{"formula": "In2S3", "sg": "Cmc21", "case": "electrons", "xc": "r2SCAN + SOC", "Seebeck coefficient at 600 K (doping 1e+18 per cm³) [μV/K]": -370, "Seebeck coefficient at 600 K (doping 1e+19 per cm³) [μV/K]": -184, "Seebeck coefficient at 600 K (doping 1e+20 per cm³) [μV/K]": -56}
{"formula": "triclinic O13Sc2Te5", "sg": "No. 2", "xc": "r2SCAN and r2SCAN+rVV10", "static dielectric constant": 16.7}
{"formula": "monoclinic O8P2SnTi", "sg": "No. 11", "case": "absolute temperature 300 K", "xc": "r2SCAN", "frequency below which heat is carried (50%) [cm-1]": 58, "frequency below which heat is carried (90%) [cm-1]": 265}
{"formula": "orthorhombic MnPTa", "sg": "No. 62", "xc": "r2SCAN", "highest mode slope [cm-1/GPa]": 3.0, "highest mode Gruneisen parameter": 1.46, "least Gruneisen parameter of modes from 50 cm-1": 1.15, "bulk modulus [GPa]": 199}
{"formula": "orthorhombic OSiSr3", "sg": "No. 74", "case": "holes", "xc": "r2SCAN + SOC", "remark": "The undoped crystal's own electrons and holes change the coefficient by 10 μV/K or more up to 10¹⁸ per cm³ at 600 K and up to 10¹⁹ at 900 K, and the second set's often at heavier doping and lower temperature too. Those values hang on the gap, and on giving electrons and holes the same relaxation time. r2SCAN usually makes a gap too narrow. HSE06 gives these bands a gap of 0.58 eV", "Seebeck coefficient at 300 K (doping 1e+18 per cm³) [μV/K]": 358, "Seebeck coefficient at 300 K (doping 1e+19 per cm³) [μV/K]": 197, "Seebeck coefficient at 300 K (doping 1e+20 per cm³) [μV/K]": 85, "Seebeck coefficient at 300 K (doping 1e+21 per cm³) [μV/K]": 27}
{"formula": "tetragonal Ba2S3", "sg": "No. 109", "xc": "r2SCAN+rVV10", "mean linear thermal expansion at 300 K [ppm/K]": 20.0, "mean Gruneisen parameter at 300 K": 1.68, "thermal pressure at 300 K [MPa/K]": 2.3, "zero point swelling [% of volume]": 0.56, "volume at 300 K [Å³/atom]": 29.04, "density at 300 K [g/cm³]": 4.24, "lab value": "density = 4.13 g/cm³ (single crystal, X-ray density, X-ray diffraction)"}
{"formula": "orthorhombic La3Pt4Zn4", "sg": "No. 71", "xc": "r2SCAN", "vibrational free energy (50 K) [meV/atom]": 18, "vibrational free energy (100 K) [meV/atom]": 11, "vibrational free energy (200 K) [meV/atom]": -18, "vibrational free energy (298 K) [meV/atom]": -58, "vibrational free energy (600 K) [meV/atom]": -227, "vibrational free energy (1000 K) [meV/atom]": -511}
{"formula": "SrPo", "sg": "Fm-3m", "case": "holes", "xc": "r2SCAN + SOC", "Seebeck coefficient at 900 K (doping 1e+18 per cm³) [μV/K]": 567, "Seebeck coefficient at 900 K (doping 1e+19 per cm³) [μV/K]": 373, "Seebeck coefficient at 900 K (doping 1e+20 per cm³) [μV/K]": 188, "Seebeck coefficient at 900 K (doping 1e+21 per cm³) [μV/K]": 67}
{"formula": "monoclinic Cu2HgS2SiTe2", "sg": "No. 5", "case": "absolute temperature 300 K", "xc": "r2SCAN", "frequency below which heat is carried in 100 nm grains (50%) [cm-1]": 32, "frequency below which heat is carried in 100 nm grains (90%) [cm-1]": 84}
{"formula": "TaCoGe", "sg": "F-43m", "xc": "r2SCAN", "electron Frohlich coupling": 0.403, "electron polaron binding [meV]": 17, "electron polaron mass [m_e]": 1.6, "hole Frohlich coupling": 0.365, "hole polaron binding [meV]": 16, "hole polaron mass [m_e]": 1.3}
{"formula": "cubic As7BiGa8", "sg": "No. 216", "xc": "r2SCAN + SOC", "remark": "The undoped crystal's own electrons and holes change the coefficient by 10 μV/K or more up to 10¹⁹ per cm³ at 300 K, up to 10¹⁹ at 600 K and up to 10²⁰ at 900 K, and the second set's often at heavier doping and lower temperature too. Those values, of which some even have their sign reversed, hang on the gap, and on giving electrons and holes the same relaxation time. r2SCAN can close a real gap", "undoped carriers of each sign (300 K) [per cm³]": 5.5e+17, "undoped carriers of each sign (600 K) [per cm³]": 2.4e+18, "undoped carriers of each sign (900 K) [per cm³]": 6.2e+18}
{"formula": "orthorhombic B2O6S", "sg": "No. 72", "case": "absolute temperature 600 K", "xc": "r2SCAN", "frequency below which heat is carried in 100 nm grains (50%) [cm-1]": 153, "frequency below which heat is carried in 100 nm grains (90%) [cm-1]": 624}
{"formula": "Cu4In3AlSe8", "sg": "P1", "case": "electrons", "xc": "r2SCAN + SOC", "remark": "The undoped crystal's own electrons and holes change the coefficient by 10 μV/K or more up to 10¹⁸ per cm³ at 600 K and up to 10¹⁹ at 900 K, and the second set's often at heavier doping and lower temperature too. Those values hang on the gap, and on giving electrons and holes the same relaxation time. r2SCAN usually makes a gap too narrow. HSE06 gives these bands a gap of 1.01 eV", "highest power factor over relaxation time (300 K) [×10¹⁰ W/(m K² s)]": 0.90, "highest power factor over relaxation time (600 K) [×10¹⁰ W/(m K² s)]": 2.6, "highest power factor over relaxation time (900 K) [×10¹⁰ W/(m K² s)]": 4.9}
{"formula": "orthorhombic Br4CdCs2", "sg": "No. 62", "xc": "r2SCAN+rVV10", "volume [Å³/atom]": 39.3, "lab value": "volume = 40.60 Å³/atom (diffraction)"}
{"formula": "tetragonal NTa", "sg": "No. 109", "case": "absolute temperature 600 K", "xc": "r2SCAN", "median speed (heat carriers along the worst direction) [km/s]": 2.1, "median lifetime (heat carriers along the worst direction) [ps]": 68}
{"formula": "orthorhombic LiMgO4V", "sg": "No. 63", "xc": "HSE06", "electronic permittivity": 3.31, "refractive index": 1.82, "birefringence": 0.025, "reflectance below the gap": 0.084, "electronic polarisability [Å³ per formula unit]": 7.78}
{"formula": "cubic BiK3O3", "sg": "No. 217", "xc": "r2SCAN", "remark": "without LO-TO splitting", "highest zone-center phonon [cm-1]": 586}
{"formula": "rhombohedral MnO24P6Zr4", "sg": "No. 148", "xc": "r2SCAN+U", "rms displacement at 298 K (O, c) [Å]": 0.111, "rms displacement at 298 K (O, perpendicular to c) [Å]": 0.109}
{"formula": "orthorhombic Ag2BFO2", "sg": "No. 63", "case": "holes", "xc": "r2SCAN + SOC", "Seebeck coefficient at 900 K (doping 1e+18 per cm³) [μV/K]": 773, "Seebeck coefficient at 900 K (doping 1e+19 per cm³) [μV/K]": 577, "Seebeck coefficient at 900 K (doping 1e+20 per cm³) [μV/K]": 378, "Seebeck coefficient at 900 K (doping 1e+21 per cm³) [μV/K]": 179}
{"formula": "NZP-type Hf2O12P3Rb", "xc": "r2SCAN", "rms displacement along one axis at 298 K (Rb) [Å]": 0.181, "rms displacement along one axis at 298 K (Hf) [Å]": 0.063, "rms displacement along one axis at 298 K (P) [Å]": 0.070, "rms displacement along one axis at 298 K (O) [Å]": 0.111}
{"formula": "orthorhombic B4Hf3", "sg": "No. 71", "xc": "r2SCAN", "resistivity rise at 300 K [% per K]": 0.45, "resistivity at 77 K [μΩ cm]": 1.5, "resistivity of 8nm wire along best of three axes at 300 K [μΩ cm]": 17, "current weighted mean free path at 300 K [nm]": 12, "Drude lifetime at 300 K [fs]": 18, "electronic thermal conductivity by Wiedemann Franz at 300 K [W/(m K)]": 52}
{"formula": "tetragonal CaN4Si2Zn", "sg": "No. 82", "xc": "r2SCAN", "electronic permittivity": 4.95, "ionic permittivity": 7.04, "refractive index": 2.23, "birefringence": 0.051, "reflectance below the gap": 0.144, "electronic polarisability [Å³ per formula unit]": 12.2}
{"formula": "monoclinic CaO4V2", "sg": "No. 14", "case": "Ca 2p photoelectron line, reference: calcium, in space group 225", "xc": "r2SCAN", "binding energy from the valence band top [eV]": 345.79, "binding energy shift [eV]": -0.41, "initial state part of the shift [eV]": -2.34, "screening part of the shift [eV]": 1.93}
{"formula": "Mn2GeO4", "sg": "Pbam", "case": "at 600 K", "xc": "r2SCAN+U", "frequency below which heat is carried in 100 nm grains (50%) [cm-1]": 114, "frequency below which heat is carried in 100 nm grains (90%) [cm-1]": 331}
{"formula": "cubic BaPdSi", "sg": "No. 198", "xc": "r2SCAN", "mean phonon frequency (Ba) [cm-1]": 83, "mean phonon frequency (Pd) [cm-1]": 123, "mean phonon frequency (Si) [cm-1]": 262}
{"formula": "trigonal Br3InK", "sg": "No. 147", "case": "holes", "xc": "HSE06 + SOC", "highest power factor over relaxation time (300 K) [×10¹⁰ W/(m K² s)]": 4.8, "highest power factor over relaxation time (600 K) [×10¹⁰ W/(m K² s)]": 6.5, "highest power factor over relaxation time (900 K) [×10¹⁰ W/(m K² s)]": 6.0}
{"formula": "Ag6TaVSe8", "sg": "P-4m2", "xc": "r2SCAN+rVV10", "remark": "without LO-TO splitting", "highest zone-center phonon [cm-1]": 312}
{"formula": "monoclinic Ag2CuMnO4", "sg": "No. 10", "case": "absolute temperature 600 K", "xc": "r2SCAN+U", "frequency below which heat is carried in 100 nm grains (50%) [cm-1]": 126, "frequency below which heat is carried in 100 nm grains (90%) [cm-1]": 352}
{"formula": "monoclinic F4GaSn", "sg": "No. 12", "xc": "r2SCAN", "remark": "has imaginary modes", "most imaginary phonon frequency [cm-1]": -40, "highest phonon frequency [cm-1]": 585, "highest longitudinal phonon frequency at gamma [cm-1]": 585}
{"formula": "cubic Au3InTe4Ti", "sg": "No. 215", "xc": "r2SCAN", "powder d [pm/V]": 122, "largest d with pump and harmonic polarised alike [pm/V]": 167, "refractive index": 3.569, "Miller ratio [pm/V]": 0.076}
{"formula": "tetragonal HgSe4SnTl2", "sg": "No. 121", "xc": "r2SCAN+rVV10 and r2SCAN", "strongest Raman line [cm-1]": 187, "strongest Raman line percent of area": 48, "strongest Raman line efficiency [×10⁻⁹ per cm per sr]": 12000, "total Raman efficiency [×10⁻⁹ per cm per sr]": 24000, "mean electronic permittivity": 9.26}
{"formula": "rhombohedral Ba3In4O9", "sg": "No. 155", "case": "conduction-band electrons", "xc": "HSE06 + SOC", "Seebeck coefficient at 900 K (doping 1e+18 per cm³) [μV/K]": -473, "Seebeck coefficient at 900 K (doping 1e+19 per cm³) [μV/K]": -278, "Seebeck coefficient at 900 K (doping 1e+20 per cm³) [μV/K]": -111}